Computed values

At the B3LYP level, K2CuGa3Se6 (C2/c) shows a volume of 28 Å³ per atom. In the lab, K2CuGa3Se6 (C2/c) shows a volume of 26.18 Å³/atom (293 K, diffraction).
At the B3LYP level, orthorhombic ScSI (Pmmn) (remark: it relaxed far from the starting structure) shows a volume of 49 Å³ per atom.